MACE-MPA-0 (machine-learned potential) predicts that TaMoN2 (#174) has a lowest zone-centre optic mode frequency (negative when imaginary) of 43.70 cm^-1. r2SCAN gives HfZrNbN3 (P3m1) (+1.6% biaxial strain in the (0001) plane) a calculated bandgap energy of 0.0 eV. PET-MAD-S 1.6 (machine-learned potential) gives Sn4C3Ge (#38) (remark: without LO-TO splitting) a top zone-centre optical mode of 574 cm^-1. PBE+rVV10L predicts that BAlN2 (#156) has a lowest zone-centre optic mode frequency (negative when imaginary) of 302.9 cm^-1. PET-MAD-S 1.6 (machine-learned potential) gives NbIr (P4/mmm) a formation enthalpy of -0.6 eV per atom. PBE+D3(BJ) predicts that MgSnO2 (#107) has a Hill-averaged shear modulus GH of 21.91 GPa, a Hill-averaged Young's modulus of 59.34 GPa, a second-order elastic constant C11 of 109.1 GPa, a second-order elastic constant C12 of 103.1 GPa and a second-order elastic constant C13 of 32.17 GPa. r2SCAN predicts that ordered Zn0.75Cd0.25Te (#186) has a hole eff. mass (directional harmonic avg.) of 0.266 m0. PBE gives ordered Sn0.25Ge0.75O2 (#47) (under biaxial strain of -1.5% in the (001) plane) a cell volume per atom of 10 Å³ per atom. MACE-MPA-0 (machine-learned potential) predicts that L12 ZrIr3 (#221) (under biaxial strain of -0.5% in the (001) plane) has a cell volume per atom of 16 Å³ per atom. When unstrained ZrIr3 (Pm-3m) is measured, the volume is 15.29 Å³/atom (diffraction). HSE03 predicts that ScInN2 (R-3m) (-2.25% uniaxial strain along [0001], other dimensions held) has a calculated bandgap energy of 3.0 eV. PBEsol predicts that B2 VFe (keeping the VRu lattice) (remark: doubtful) has a second-order elastic constant C12 of 54.62 GPa, a second-order elastic constant C44 of 55.44 GPa and a max. atomic spin moment ms of 1.600 Bohr magnetons. Measurements on unstrained VFe (Pm-3m) find an ordered moment of 0.91 μB (for Fe, ordered alloy, average Fe moment). PBE+D3(BJ) predicts that InVS2Se2 (#187) has a formation enthalpy of -0.4 eV per atom. LDA gives Ag4AuNiSn2 (#115) (remark: doubtful: it includes the strain energy of another functional's geometry) a formation enthalpy of 0.0 eV per atom. RPBE predicts that Cs6Se2ICl (#187) (remark: doubtful: it includes the strain energy of another functional's geometry) has a formation enthalpy of -1.2 eV per atom. PBEsol predicts that RuCoPtAg (Pmmm) (at 4.5 GPa) has a unit cell dimension a of 3.719 angstrom, a b lattice parameter of 3.803 angstrom, a lattice parameter c of 3.883 angstrom, a density of 14.00 g/cm3, a mean nearest-neighbor separation of 2.660 angstrom and a d_min(Ru–first shell) of 2.660 angstrom. rigid-ion Morse (force field) predicts that BaSrZr2O6 (#38) (under biaxial strain of +1.5% in the (100) plane) (remark: doubtful) has a total energy per atom referenced to zero strain of 8.340 meV per atom and a mean in-plane stress σ∥ (positive = tensile) of 5.867 GPa. PBE+D3(BJ) gives Sn2PtTe3S2Se (#156) a unit cell dimension a of 3.929 angstrom, a lattice parameter c of 16.41 angstrom, a density of 7.254 g/cm3 and a mean nearest-neighbor separation of 2.717 angstrom. SevenNet-l3i5 (machine-learned potential) gives GeZrO4 (#115) (remark: without LO-TO splitting) a top zone-centre optical mode of 702 cm^-1. Measurements on GeZrO4 (I41/a) find a highest zone-centre phonon of 802 cm⁻¹ (powder, Raman spectroscopy). PBE predicts that Ti2IrPdSi4 (#6) (under biaxial strain of -1.5% in the (001) plane) has a D(E) averaged from about 0.2 eV below to about 0.2 eV above EF of 0.585 states/eV per atom, a total energy per atom referenced to zero strain of 2.343 meV per atom and a mean in-plane stress σ∥ (positive = tensile) of -1.540 GPa. PBEsol predicts that NbFe2Al (#225) (keeping the VFe2Al lattice) has a max. atomic spin moment ms of 0.000 Bohr magnetons. GW (G0W0 from LDA) predicts that tetragonal PbTiO3 (P4mm) (at 2.5 GPa) has a calculated direct gap Eg,dir of 3.397 eV. PET-MAD-S 1.6 (machine-learned potential) gives WSiC2 (P3m1) (-2.4% biaxial strain in the (10-10) plane) a total energy per atom referenced to zero strain of 18.59 meV per atom and a mean in-plane stress σ∥ (positive = tensile) of -11.08 GPa. PBEsol predicts that zinc oxide (#136) (-0.75% uniaxial deformation along [100]) has a calculated direct gap Eg,dir of 0.694 eV. In experiments on unstrained ZnO (wurtzite, P63mc), the band gap is 3.37 eV. GFN1-xTB (tight binding) gives ordered Si0.5Ge0.5 (#8) a cell volume per atom of 23 Å³ per atom.